Simulation summary

## Pd in Fd-3m, cubic
DFT (LDA) results
atomic volume: 15.0 Å³/atom
measured: Pd (Fm-3m): volume 14.71 Å³/atom (diffraction)

## SnSi6C3 in Cm, monoclinic, at p = 3 GPa
GFN1-xTB (tight binding) results
atomic volume: 14.0 Å³/atom

## RuO4 in C2/c, monoclinic, at p = 2 GPa
vdW-DF-C09 results
atomic volume: 13.0 Å³/atom

## Sn7Si5 in P3m1, trigonal
GFN1-xTB (tight binding) results
atomic volume: 28.2 Å³/atom

## L10 CoPt, FM ordering
DFT (PBE) results
atomic volume: 13.5 Å³/atom
measured: CoPt (P4/mmm): volume 13.34 Å³/atom (diffraction)

## ordered Cd0.4Mg0.6S0.8Te0.2 in R3m, rhombohedral
PW91 results
atomic volume: 26.5 Å³/atom

## ordered WS1.75Se0.25 in P3m1, trigonal
GFN1-xTB (tight binding) results
atomic volume: 17.3 Å³/atom

## ordered In0.5Ga0.25Al0.25N in P3m1, trigonal
DFT (PBE) results
atomic volume: 13.6 Å³/atom

## D022 TiAl3 in I4/mmm, tetragonal
DFT (PBE) results
atomic volume: 15.9 Å³/atom

## MgMnSe2 in P-4m2, tetragonal
AM05+U results
atomic volume: 26.3 Å³/atom

## Ti5Al2C3 MAX phase, (0001) biaxial strain, ε = +3%
PET-MAD-S 1.6 (machine-learned potential) results
atomic volume: 13.8 Å³/atom

## beta-TaNO in P21/c, monoclinic
DFT (LDA) results
atomic volume: 10.4 Å³/atom
measured: volume 10.66 Å³/atom (diffraction)

## HfZrCrN3 in Imm2, orthorhombic, at p = 2 GPa
DFT (PBEsol) results
remark: doubtful
atomic volume: 10.6 Å³/atom

## Ta3SbO10 in Amm2, orthorhombic
DFT (PBE) results
atomic volume: 17.6 Å³/atom

## NbN in P63mc, hexagonal
SevenNet-l3i5 (machine-learned potential) results
atomic volume: 13.4 Å³/atom
measured: NbN (Fm-3m): volume 10.52 Å³/atom (diffraction)

## VBrCl in Cm, -1% uniaxial strain along [100]
MACE-MPA-0+D3(BJ) (machine-learned potential) results
atomic volume: 22.9 Å³/atom

## MgCdZrGeO6 in R3, rhombohedral
SevenNet-0 (machine-learned potential) results
atomic volume: 11.6 Å³/atom

## AlBNP in P3m1, trigonal
DFT (PBEsol) results
atomic volume: 11.4 Å³/atom

## In2GaAlSbAs3 in Pmm2, -1% uniaxial strain along [010]
DFT (PBEsol) results
atomic volume: 26.6 Å³/atom

## Ga2AlBN4 in Pm
DFT (PBEsol) results
atomic volume: 9.6 Å³/atom

## Sc2GaAlO6 in R3
DFT (PBEsol) results
atomic volume: 10.3 Å³/atom

## Sn2ZrTiO4S2 in I4mm
DFT (PBE) results
atomic volume: 17.7 Å³/atom

## AgIn in C2/m, monoclinic, (001) biaxial strain, ε = -2.4%
DFT (PBEsol) results
atomic volume: 19.6 Å³/atom

## purple plague (AuAl2) in Fm-3m, cubic
PET-OMat-S (machine-learned potential) results
atomic volume: 18.5 Å³/atom
measured: volume 18.00 Å³/atom (diffraction)

## ScGa2AlO6 in R3, -0.75% biaxial strain in the (0001) plane
DFT (PBEsol) results
atomic volume: 9.8 Å³/atom

## ordered Co2Si0.25Ge0.75 in P-6m2, hexagonal, at p = 2.5 GPa
DFT (PBEsol) results
atomic volume: 10.8 Å³/atom

## Ti3YN in Pm-3m, cubic
DFT (PBEsol) results
atomic volume: 15.6 Å³/atom

## 8H-SiC, (0001) biaxial strain, ε = -0.75%
CHGNet 0.3.0 (machine-learned potential) results
atomic volume: 10.4 Å³/atom
measured: unstrained SiC (8-layer polytype, P63mc): volume 10.34 Å³/atom (diffraction)

## Gd2Ni3Ga2 in Pmma, orthorhombic
PBE+U results
atomic volume: 18.1 Å³/atom

## Na2CeYSe4 in C2/m, monoclinic
DFT (PBEsol) results
atomic volume: 25.8 Å³/atom

## SrAgOF in P4/nmm, at 4 GPa
PET-OMat-S (machine-learned potential) results
atomic volume: 15.2 Å³/atom

## MoReS2Se2 in P-6m2, hexagonal
optB88-vdW results
atomic volume: 19.3 Å³/atom